First-principles data

Calculations on orthorhombic Sn<sub>2</sub>Nb in #70 with DFT (PBEsol) yield a volume of 22 Å³ per atom. As measured, it has a volume of 22.12 Å³/atom (diffraction).

With r2SCAN meta-GGA, we obtain for orthorhombic NiGe in Pnma a shear modulus of 71 GPa and a Young's modulus of 184 GPa.

Calculations on tetragonal K<sub>2</sub>HgO<sub>2</sub> (001) on orthorhombic Y<sub>3</sub>TaO<sub>7</sub> (010) with r2SCAN+rVV10 yield a work of separation of 0.721 J/m², a shortest distance across of 2.19 Å and an interface dipole of -3.19 eV.

With r2SCAN+rVV10, we obtain for P4/nmm NdOCl(001) on I-42m Cu2CdGeSe4(001) a work of separation of 0.459 J/m², a shortest distance across of 2.68 Å and an interface dipole of 0.201 eV.

With r2SCAN+rVV10 with HSE06 band edges, we obtain for the hexagonal gallium nitride (10-10)/orthorhombic silver thiophosphate (110) interface a valence offset (film less substrate) of -0.618 eV and a conduction offset (film less substrate) of 0.285 eV.

Calculations on fcc gold (111) on hexagonal Al<sub>5</sub>C<sub>3</sub>N (0001) with r2SCAN+rVV10 yield a shortest distance across of 2.51 Å and an interface dipole of 1.40 eV.

With r2SCAN meta-GGA, we obtain for Er11Co4Al9 in Cmmm a volume of 21 Å³ per atom.

With r2SCAN+rVV10 with HSE06 band edges, we obtain for Fm-3m PbTe(100) on 4H SiC(11-20) a valence offset (film less substrate) of 0.900 eV and a conduction offset (film less substrate) of -1.86 eV.

With dielectric-dependent PBE0, we obtain for the interface between amorphous Al<sub>0.9</sub>La<sub>0.1</sub>O<sub>0.91</sub>N<sub>0.39</sub> and gallium nitride (remark: a learned potential made the glass) a computed insulator gap of 5.17 eV.

Calculations on the cubic rubidium hydride (110)/orthorhombic aluminum titanate (010) interface with r2SCAN+rVV10 with HSE06 band edges yield a valence offset (film less substrate) of 3.00 eV and a conduction offset (film less substrate) of 2.18 eV.

Calculations on a tin (100)/hafnium silicate (101) (zircon structure) stack with r2SCAN+rVV10 (remark: this method failed a lab check: a work of adhesion's change between two substrates) yield a work of separation of 0.740 J/m², a work of adhesion (at most twice the metal's surface energy) of 0.744 J/m² and a contact angle of 75.4 degrees.

Calculations on Fm-3m ScAs(100) on P42/mnm GeO2(100) with r2SCAN+rVV10 (remark: this method failed a lab check: work of separation) yield a work of separation of 0.609 J/m².